Computed values

Measurements on Mn6DyGe6 (P6/mmm) find a volume of 14.73 Å³/atom (diffraction). PBE gives Mn6DyGe6 in #191 a volume of 15 Å³/atom.
PBE+D3(BJ) gives a nanosheet of BiSbSe3 an ionization energy of 5.6 eV.
PW91 predicts that Pb2ZrHfO6 in I4mm has a theoretical band gap of 2.2 eV.
r2SCAN predicts that TaWTiC3 in #156 (-1.5% (0001) biaxial strain) has a theoretical band gap of 0.0 eV.